First-principles data

- Fe2Cu2InAl (P-6m2, #187), at 5 GPa: DFT-PBE lattice constant a 4.233 Å, lattice constant c 5.212 Å, density 7.815 g/cm³, mean distance to the nearest neighbour 2.427 Å, shortest distance from In to its first shell of neighbours 2.444 Å, longest distance from In to its first shell of neighbours 2.821 Å
- BiAlO3 (R3m): DFT-r2SCAN lattice constant a 5.369 Å, lattice constant c 6.717 Å, density 8.435 g/cm³, mean distance to the nearest neighbour 1.941 Å, shortest distance from O to its first shell of neighbours 1.862 Å; vs observed: BiAlO3 (perovskite, R3c): density 8.201 g/cm³ (from unit-cell volume)
- GaAlO3 (R3c), +0.5% biaxial strain in the (0001) plane: DFT (LDA) lattice constant a 4.875 Å, lattice constant c 13.05 Å, density 5.369 g/cm³, mean distance to the nearest neighbour 1.876 Å, shortest distance from O to its first shell of neighbours 1.868 Å, longest distance from O to its first shell of neighbours 2.077 Å
- ZrTa2Si6 (C222, #21), -2.4% isotropic strain within the (010) plane: DFT-r2SCAN lattice constant a 4.752 Å, lattice constant b 8.438 Å, lattice constant c 6.501 Å, density 7.920 g/cm³, mean distance to the nearest neighbour 2.544 Å, shortest distance from Zr to its first shell of neighbours 2.613 Å
- Co3PtSi8 (Cmmm), at 4 GPa: DFT-PBE lattice constant a 7.635 Å, lattice constant b 11.01 Å, lattice constant c 3.796 Å, density 6.208 g/cm³, mean distance to the nearest neighbour 2.307 Å
- YGaSc2Al2N6 (C2, #5), at 2 GPa: DFT-PBE lattice constant a 5.383 Å, lattice constant b 9.491 Å, lattice constant c 5.374 Å, density 4.947 g/cm³, mean distance to the nearest neighbour 2.099 Å
- titanium monosilicide (TiSi) (Cmmm, #65): DFT-PBEsol lattice constant a 3.631 Å, lattice constant b 4.101 Å, lattice constant c 3.787 Å, density 4.474 g/cm³, mean distance to the nearest neighbour 2.623 Å, shortest distance from Ti to another atom 2.623 Å; vs observed: TiSi (orthorhombic, Pnma): density 4.32 g/cm³ (theoretical density)
- Ag2Cu2Al (R3m, #160), +1.6% isotropic strain within the (0001) plane: DFT-PBEsol lattice constant a 2.824 Å, lattice constant c 31.85 Å, density 8.374 g/cm³, mean distance to the nearest neighbour 2.601 Å, shortest distance from Cu to its first shell of neighbours 2.504 Å, longest distance from Cu to its first shell of neighbours 2.824 Å
- YNi2Si2 (I4/mmm, #139), +2% uniaxial deformation along [001]: DFT-PBEsol lattice constant a 3.898 Å, lattice constant c 9.631 Å, density 5.956 g/cm³, mean distance to the nearest neighbour 2.430 Å, shortest distance from Y to its first shell of neighbours 3.013 Å, longest distance from Y to its first shell of neighbours 3.098 Å; vs observed: unstrained YNi2Si2 (I4/mmm): a = 3.955, c = 9.568 Å (powder, X-ray diffraction)
- Sn2SSe (Pmn21), +1.5% biaxial strain in the (010) plane: rev-vdW-DF2 lattice constant a 4.174 Å, lattice constant b 11.42 Å, lattice constant c 4.469 Å, density 5.431 g/cm³, mean distance to the nearest neighbour 2.711 Å, shortest distance from S to its first shell of neighbours 2.637 Å
- W5MoN6 (Imm2, #44), +4.5% isotropic strain within the (001) plane: DFT-r2SCAN lattice constant a 2.983 Å, lattice constant b 18.20 Å, lattice constant c 4.891 Å, density 13.75 g/cm³, mean distance to the nearest neighbour 2.157 Å, shortest distance from Mo to its first shell of neighbours 2.329 Å
- WTiS3Se (P3m1, #156): rev-vdW-DF2 lattice constant a 3.315 Å, lattice constant c 11.95 Å, density 5.942 g/cm³, mean distance to the nearest neighbour 2.443 Å
- Au2AgIn2 (P3m1, #156), +4.5% isotropic strain within the (0001) plane: PBE+D3(BJ) lattice constant a 3.182 Å, lattice constant c 23.22 Å, density 11.93 g/cm³, mean distance to the nearest neighbour 2.887 Å, shortest distance from Au to its first shell of neighbours 2.825 Å, longest distance from Au to its first shell of neighbours 3.182 Å
- Sr2HfTiO6 (P4/mmm, #123): DFT-PBEsol lattice constant a 4.016 Å, lattice constant c 7.962 Å, density 6.433 g/cm³, mean distance to the nearest neighbour 2.129 Å
- Si6C5Ge (Cm, #8): DFT-PBE lattice constant a 16.95 Å, lattice constant b 3.163 Å, lattice constant c 5.653 Å, density 3.493 g/cm³, mean distance to the nearest neighbour 1.932 Å, β of the conventional cell 109.1 °
- CdGa2GeN4 (I-4), -1.5% biaxial strain in the (001) plane: DFT-PBEsol lattice constant a 4.523 Å, lattice constant c 9.394 Å, density 6.577 g/cm³, mean distance to the nearest neighbour 1.934 Å, shortest distance from Ge to its first shell of neighbours 1.878 Å, longest distance from Ge to its first shell of neighbours 1.878 Å
- ZrTiSi4 (C2/m), +0.5% biaxial strain in the (010) plane: DFT-r2SCAN lattice constant a 14.33 Å, lattice constant b 3.605 Å, lattice constant c 7.267 Å, density 4.449 g/cm³, mean distance to the nearest neighbour 2.519 Å, shortest distance from Si to its first shell of neighbours 2.335 Å
- AuAlTe2 (P3m1, #156), -2.4% isotropic strain within the (0001) plane: DFT-PBEsol lattice constant a 4.321 Å, lattice constant c 7.266 Å, density 6.771 g/cm³, mean distance to the nearest neighbour 2.624 Å, shortest distance from Al to its first shell of neighbours 2.563 Å, longest distance from Al to its first shell of neighbours 2.732 Å
- Mg4ZnO5 (C2/m): DFT-PBE lattice constant a 10.00 Å, lattice constant b 3.018 Å, lattice constant c 7.387 Å, density 4.152 g/cm³, mean distance to the nearest neighbour 2.123 Å, β of the conventional cell 119.5 °
- ordered Ti0.5Hf0.5 (Pmm2, #25), +2% uniaxial deformation along [100]: DFT-PBEsol lattice constant a 3.045 Å, lattice constant b 4.691 Å, lattice constant c 8.122 Å, density 9.719 g/cm³, mean distance to the nearest neighbour 2.800 Å, shortest distance from Hf to its first shell of neighbours 2.731 Å
- ordered Ge0.75Si0.25 (Cm, #8): DFT-PBE lattice constant a 14.93 Å, lattice constant b 4.005 Å, lattice constant c 6.935 Å, density 4.450 g/cm³, mean distance to the nearest neighbour 2.443 Å, β of the conventional cell 117.7 °
- Hf2Ti2S4TeSe3, sheet: DFT-r2SCAN lattice constant a 7.261 Å, lattice constant b 12.57 Å, mean distance to the nearest neighbour 2.513 Å, height between the outermost atoms 3.397 Å, shortest distance from Ti to its first shell of neighbours 2.432 Å, longest distance from Ti to its first shell of neighbours 2.792 Å
- geikielite (magnesium titanium trioxide), -2% uniaxial deformation along [11-20]: DFT-PBEsol lattice constant a 5.057 Å, lattice constant c 13.91 Å, density 3.943 g/cm³, mean distance to the nearest neighbour 1.892 Å, shortest distance from Mg to its first shell of neighbours 2.027 Å, longest distance from Mg to its first shell of neighbours 2.170 Å; vs observed: unstrained MgTiO3 (hexagonal, R-3): density 3.91 g/cm³; unstrained MgTiO3 (ilmenite, R-3): a = 5.054, c = 13.898 Å (ceramic, hexagonal setting, X-ray diffraction)
- ordered Ta0.25Nb0.75N (Imm2, #44), -2.4% isotropic strain within the (001) plane: DFT-PBEsol lattice constant a 2.884 Å, lattice constant b 10.77 Å, lattice constant c 5.201 Å, density 10.60 g/cm³, mean distance to the nearest neighbour 2.159 Å, shortest distance from Nb to its first shell of neighbours 2.161 Å